Simulation summary

ZrSn2S3Se3 (space group P3m1) (+0.75% uniaxial strain along [11-20]) was studied in HSE06+D3(BJ), where its computed E_g (direct) equals 1.881 eV, its energy relative to the unstrained structure equals 0.487 meV/atom and its σ (uniaxial, tension positive) equals 0.899 GPa.
intermetallic CaLaAgGa (space group F4̄3m, #216) (in the CaLaCuGa lattice) was studied in r2SCAN, where its softest optical mode frequency at q = 0 (negative if unstable) equals 81.15 cm^-1.
Within PBEsol0, Rb2TlNO4 (space group Imm2) is found to have a computed E_g (direct) of 5.169 eV.
Within LDA, B₂Al₄N₃As₃ (space group P3m1, #156) (remark: doubtful: it includes the strain energy of another functional's geometry) is found to have a ΔH_f of -0.45 eV/atom.
Within HSE06, Ba₂OsBiO₆ (barium osmium bismuth oxide) (space group R3̄, #148) (+0.75% uniaxial strain parallel to [11̄00]) (remark: not the ground state) is found to have a mean atomic volume of 15.3 Å³/atom.
Within PBEsol, Na₂YBiTe₄ (sodium yttrium bismuth telluride) (space group P2/m, #10) (remark: doubtful) is found to have a directionally averaged hole effective mass (harmonic mean) of 0.356 m₀.
Within LDA, ordered Mg₀.₂₅Cd₀.₅Hg₀.₂₅S₀.₂₅Se₀.₇₅ (space group Pm, #6) is found to have a ΔH_f of -0.67 eV/atom.
Within PET-MAD-S 1.6 (machine-learned potential), TiRh3 (space group Pm-3m) (-1.5% uniaxial strain along [111]) is found to have a mean atomic volume of 13.9 Å³/atom. Measurements on unstrained TiRh3 (Pm-3m) find a volume of 13.96 Å³/atom (diffraction).